First-principles data

crystal, space group, system, method, remark, electron affinity [eV], experimental value
LiCuClBr, P3m1, "(11-20) surface, 5.8 Å film", PBEsol, -, 2.84, -
hexagonal GaTe, P63/mmc, "sheet, 4 layers", optB86b-vdW, -, 4.43, -
Ca2SrF6, -, "(110) surface slab, about 10 Å thick ({111} on the underlying cubic axes)", r2SCAN, -, 1.02, -
wurtzite aluminum phosphide, "P63mc, No. 186", "(11-20) slab, 7.8 Å film", PBE0@PBE, -, 3.36, -
MoSSe, "Pm, No. 6", "two-dimensional structure, 2 layers", PBE0@PBE, doubtful, 3.62, -
HfGeO4, Cmmm, "(010) surface, 13.4 Å film", HSE06@PBE, -, 5.67, -
Cd4MgTe5, "Imm2, No. 44", "(100) slab, 9.3 Å film", PBE, -, 3.85, -
GeSb2SeTe3, R3m, "sheet, 1 layer", rev-vdW-DF2, doubtful, 4.35, -
GaInSbAs, "R3m, No. 160", "(11-20) slab, 4.3 Å film", LDA, -, 4.02, -
CuYOTe, "P3m1, No. 156", "(11-20) slab, 6.0 Å film", PBE, -, 2.75, -
Ga2SeS, "P-3m1, No. 164", "two-dimensional structure, 4 layers", PBE+D3(BJ), -, 4.12, -
BiSbSeTe2, -, "neutral Sb-on-Bi antisite in a sheet, 35-atom cell", PBEsol, doubtful, 3.69, -
3R-MoTe2, R3m, "sheet, 1 layer", LDA, -, 3.97, "MoTe2 (P63/mmc): electron affinity = 4.14 eV (film, 5.6 nm, UPS valence edge combined with the Tauc gap)"
bismuth selenide, "Pnma, No. 62", "(100) slab, 11.7 Å film", MS2, -, 4.25, -
SnGeO4, "Cmmm, No. 65", "(010) slab, 9.8 Å film", PBEsol, -, 6.26, -
vacancy-ordered double perovskite cesium hafnium chloride, -, "(111) slab, 6.0 Å film", optB88-vdW, -, 2.67, -
Si2CGe, "Pmn21, No. 31", "(100) slab, 11.7 Å film", r2SCAN, -, 4.82, -
Ge2SSe, Pmc21, "sheet, 2 layers", optB86b-vdW, doubtful, 3.55, -
Pb4SnSe3Te2, R3m, "(11-20) surface, 6.7 Å film", PBE, -, 3.97, -
4H-zinc sulfide, -, "(11-20) slab, 9.6 Å film", HSE06@PBE, -, 3.38, ZnS (phase not stated): electron affinity = 3.9 eV (300 K)
CdCl2, R-3m, "sheet, 5 layers", PBEsol+D3, -, 4.58, -
Al2CTe, R3m, "(11-20) surface, 5.4 Å film", PBEsol, -, 4.26, -
In3PAsSb, "P3m1, No. 156", "(11-20) slab, 8.9 Å film", HSEsol, -, 3.95, -
Zn6TeS2Se3, "C2, No. 5", "(100) slab, 11.9 Å film", RPBE, -, 3.55, -